DFT results

Formula & Symmetry & System & Theory & Volume [Å³/atom] & expt. \\
\hline
Cu$_{12}$FeIn$_{3}$ & No. 123 & ε_[100] = +1.5%, uniaxial & r²SCAN & 13.3 & - \\
Fr3CsBrCl3 & Amm2 & - & mBEEF & 47.4 & - \\
rock-salt baria & - & - & PET-OMAD-S (machine-learned potential) & 20.9 & - \\
C$_{14}$H$_{14}$Cl$_{2}$N$_{2}$O$_{4}$Pt & No. 15 & - & r2SCAN+D3(BJ) & 10.7 & volume = 10.99 Å³/atom (150 K, diffraction) \\
ordered ZrS$_{1.5}$Se$_{0.5}$ & No. 42 & - & r2SCAN+D3(BJ) & 18.7 & - \\
moly disulfide (MoS$_{2}$) & No. 166 & - & rVV10 & 19.8 & MoS2 (R3m): volume = 17.73 Å³/atom (diffraction) \\
CuTiV$_{2}$ & No. 99 & - & MS-B86bl & 13.8 & - \\
Zr4HfVN6 & C2/m & - & r²SCAN & 13.0 & - \\
MgS$_{4}$Ta$_{2}$ & No. 58 & - & GGA-PBEsol & 17.5 & - \\
K2Li4SbAs & Pmm2 & - & SCAN & 25.4 & - \\
ordered In$_{0.4}$Ga$_{0.6}$P$_{0.8}$As$_{0.2}$ & No. 8 & ε_[100] = +2%, uniaxial & GGA-PBEsol & 22.8 & - \\
ScRuIn5 & P4/mmm & - & r²SCAN & 21.8 & - \\
epsilon-iron monosilicide & - & ε_[110] = -1.5%, uniaxial & HSE & 10.4 & - \\
PdS$_{2}$SnTe & No. 12 & - & r2SCAN+rVV10 & 26.2 & - \\
Al$_{4}$Co$_{5}$Ta & No. 123 & - & GGA-PBEsol & 11.7 & - \\
SnGeC10 & P3m1 & - & MS0 & 9.1 & - \\